DFT results

At the SevenNet-0 (machine-learned potential) level, In4SbAs2P [P-42m] (-2% biaxial strain in the (110) plane) shows a mean atomic volume of 29.9 Å3/atom.
According to PET-OMat-S (machine-learned potential), Cd3PbS2Se2 [Pm] has a mean atomic volume of 30.4 Å3/atom.
At the PET-MAD-S 1.6 (machine-learned potential) level, Cu2CdSnO4 [C2/m] (-1% biaxial strain in the (001) plane) shows a mean atomic volume of 13.8 Å3/atom.
According to PET-MAD-S 1.6 (machine-learned potential), Ba8NBi4F [C2/m] has a mean atomic volume of 38.5 Å3/atom.
According to r²SCAN+D3(BJ), ordered W0.25Mo0.75S1.5Te0.5 [Imm2] (under biaxial strain of +3% in the (010) plane) has a mean atomic volume of 21.0 Å3/atom.
Measurements on NbN (Fm-3m) find a volume of 10.47 Å³/atom (diffraction). According to PBE, niobium nitride (NbN) [P63mc] has a mean atomic volume of 13.2 Å3/atom.
According to PBEsol, ordered Ge0.5Si2.5N4 [Pm] (under biaxial strain of -1.5% in the (001) plane) has a mean atomic volume of 10.6 Å3/atom.
At the PBEsol level, CrMoC2 [R-3m] shows a mean atomic volume of 9.3 Å3/atom.